Computed values

Q: What does r2SCAN give for LiMgAuSn [F-43m]?
A: The atomic volume is 18.6 Å³ per atom.
Experimentally, it has a volume of 16.89 Å³/atom (diffraction).